Calculated properties

## Hf2GeSn (R3m)
DFT (PBE) results
mean atomic volume: 22.4 Å³/atom

## AuIn<sub>4</sub> (C2/m, #12)
PET-OMat-S (machine-learned potential) results
mean atomic volume: 26.2 Å³/atom

## α-tin (Fd-3m, #227)
r2SCAN meta-GGA results
mean atomic volume: 35.4 Å³/atom
experiment: volume 34.19 Å³/atom (diffraction)

## InGa<sub>5</sub>N<sub>6</sub> (Cm, #8)
DFT (PBEsol) results
mean atomic volume: 12.0 Å³/atom

## WMoSe4 (Pmma), -0.5% biaxial strain in the (001) plane
GFN1-xTB (tight binding) results
mean atomic volume: 19.2 Å³/atom

## TaMnB2 (Amm2), +1.5% biaxial strain in the (010) plane
MACE-MPA-0 (machine-learned potential) results
remark: doubtful: it relaxed to a cell whose proportions differ from the given one's by over 8%
mean atomic volume: 9.9 Å³/atom

## Ta4Se5S3 (Cm)
rev-vdW-DF2 results
mean atomic volume: 21.2 Å³/atom

## TiSnPt<sub>2</sub>S<sub>8</sub> (C2/m, #12), +2.4% biaxial strain in the (001) plane
MACE-MPA-0 (machine-learned potential) results
mean atomic volume: 22.0 Å³/atom

## SrBaZr<sub>2</sub>O<sub>6</sub> (P4/mmm, #123)
r2SCAN meta-GGA results
mean atomic volume: 14.6 Å³/atom

## Ti<sub>3</sub>Nb<sub>2</sub>N<sub>5</sub> (R-3m, #166), at 3 GPa
DFT-LDA results
mean atomic volume: 9.5 Å³/atom

## Cs<sub>6</sub>OCl<sub>4</sub> (R-3c, #167)
DFT (PBEsol) results
mean atomic volume: 37.2 Å³/atom
experiment: volume 38.18 Å³/atom (diffraction)

## CuSbBr<sub>4</sub> (P2/m, #10), at 2 GPa
DFT-LDA results
mean atomic volume: 25.0 Å³/atom

## cubic Rh4CuCoO8 (F-43m)
PET-OMat-S (machine-learned potential) results
mean atomic volume: 11.3 Å³/atom

## rock-salt TaC (Fm-3m)
revPBE results
mean atomic volume: 11.3 Å³/atom
experiment: volume 11.04 Å³/atom (diffraction)

## Nb (Im-3m)
DFT (PBE) results
mean atomic volume: 18.1 Å³/atom
experiment: volume 17.98 Å³/atom (diffraction)

## PtCu<sub>3</sub>Sn<sub>4</sub> (P2/m, #10)
DFT (PBE) results
mean atomic volume: 19.8 Å³/atom

## 4H-zinc sulphide (P6<sub>3</sub>mc, #186), -0.75% biaxial strain in the (0001) plane
Stillinger-Weber (force field) results
mean atomic volume: 19.6 Å³/atom
experiment: unstrained ZnS (4-layer polytype, P63mc): volume 19.81 Å³/atom (diffraction)

## Pb2ZrSnO6 (Fmm2)
PET-OMAD-S+D3(BJ) (machine-learned potential) results
mean atomic volume: 13.7 Å³/atom

## ordered Sn<sub>0.25</sub>Ge<sub>0.625</sub>Si<sub>0.125</sub> (P3m1, #156)
DFT-LDA results
mean atomic volume: 25.1 Å³/atom

## Co<sub>3</sub>Pd<sub>5</sub>Ni<sub>2</sub> (P3m1, #156), at 7.5 GPa
EAM (force field) results
mean atomic volume: 12.6 Å³/atom

## YNiPb<sub>3</sub> (Cmmm, #65)
DFT (PBEsol) results
mean atomic volume: 25.2 Å³/atom

## ThCr2Si2-type SrPd<sub>2</sub>Sb<sub>2</sub>
r2SCAN meta-GGA results
mean atomic volume: 23.8 Å³/atom

## C15 NbCr<sub>2</sub>, +3% biaxial strain in the (001) plane
SevenNet-l3i5 (machine-learned potential) results
mean atomic volume: 14.3 Å³/atom
experiment: unstrained NbCr2 (Fd-3m): volume 14.13 Å³/atom (diffraction)

## ThFe<sub>2</sub> (Fd-3m, #227), spins alternating (001) planes
DFT (PBEsol) results
mean atomic volume: 15.4 Å³/atom
experiment: ThFe2 (I4/mmm): volume 26.69 Å³/atom (diffraction)